Computed values

compound	symmetry	functional	remark	result	observed
orthorhombic ordered Ga₀.₅Al₀.₅As	Pna2₁, no. 33	r2SCAN	-	density 4.48 g/cm³; energy above competing phases 13 meV/atom; cohesive energy 3.57 eV/atom	-
trigonal CuInSe₂ (copper indium diselenide)	P3m1, no. 156	r2SCAN	-	formation energy -0.45 eV per atom	CuInSe2 (I-42d): formation enthalpy = -200 kJ/mol
monoclinic TaO₂ (tantalum dioxide)	P2₁/c, no. 14	r2SCAN	-	density 10.10 g/cm³; energy above competing phases 39 meV/atom; cohesive energy 7.36 eV/atom	TaO2 (tetragonal, P42/mnm): density = 10 g/cm³ (298 K)
monoclinic CdTa₂O₆ (cadmium metatantalate)	P2₁/c, no. 14	PBE	-	volume 12.9 Å³ per atom	-
orthorhombic Li₂CuN	Pbcm, no. 57	HSE06	-	theoretical least direct gap 1.39 eV; density 3.42 g/cm³; energy above competing phases 45 meV/atom	-
Cs2ZrF6	P63mc	r2SCAN	-	volume 20.6 Å³ per atom	Cs2ZrF6 (P-3m1): volume = 19.81 Å³/atom (diffraction)
orthorhombic MnUO₄ (manganese uranate)	Imma, no. 74	r2SCAN+U	-	largest atomic moment 4.12 μB; magnetisation 0.75 T; lead of parallel spins over the best other order 5 meV per magnetic atom	-
monoclinic double perovskite Sr₂CoIrO₆	C2/m, no. 12	r2SCAN	-	volume 12.0 Å³ per atom	-
orthorhombic KFeCl₃	Pnma, no. 62	HSE06	-	mean altermagnetic splitting in HSE06 0.001 eV	-
TlBe2F5	R3	r2SCAN+rVV10	-	density 4.66 g/cm³; energy above competing phases 32 meV/atom; cohesive energy 4.93 eV/atom	-
cubic MnAuGe	F4̄3m, no. 216	r2SCAN	-	net magnetic moment 1.39 μB per atom	-
In2Hf5O13	P1	PBE	-	volume 11.9 Å³ per atom	-
tetragonal cesium bifluoride	-	HSE06	-	theoretical least direct gap 8.62 eV	-
tetragonal GdIr₂Ge₂	P4/nmm, no. 129	r2SCAN	-	bulk modulus 173 GPa	-
tetragonal NaCaP	P4/nmm, no. 129	PBE	-	theoretical band gap 1.32 eV	-
hexagonal VBr₃ (vanadium(III) bromide)	P6₃/mcm, no. 193	r2SCAN+U+rVV10	-	net magnetic moment 0.00 μB per atom	-
tetragonal BaNb₇O₉	P4/mmm, no. 123	r2SCAN	-	density 7.04 g/cm³; energy above competing phases -3 meV/atom; cohesive energy 6.79 eV/atom; states at Fermi level 0.21 per eV per atom	-
monoclinic ordered GeSe₀.₅S₀.₅	P2₁/m, no. 11	HSE06	-	theoretical band gap 1.44 eV	GeSe0.5S0.5 (alloy, Pnma): band gap = 1.28 eV (optical absorption)
trigonal Pt₂ZrS₆	P3̄1m, no. 162	HSE06+D3	-	theoretical band gap 1.78 eV	-
Bi2SnSe4	R-3m	r2SCAN+rVV10	-	formation energy -0.44 eV per atom	-
orthorhombic YRhGe₂	Pnma, no. 62	r2SCAN	-	formation energy -0.81 eV per atom	-
orthorhombic Rb₂FeTiO₄	Cmc2₁, no. 36	r2SCAN+U	the magnetic order is undecided	largest atomic moment 3.25 μB; magnetisation 0.00 T; lead of parallel spins over the best other order 0.0 meV per magnetic atom	-
Sr2CaAl3Si3	P-62m	r2SCAN	-	density 2.91 g/cm³; energy above competing phases 7 meV/atom; cohesive energy 3.84 eV/atom; states at Fermi level 0.38 per eV per atom	-
orthorhombic CsAgF₅	Ima2, no. 46	r2SCAN+rVV10	-	density 4.39 g/cm³; energy above competing phases 84 meV/atom; cohesive energy 2.84 eV/atom	-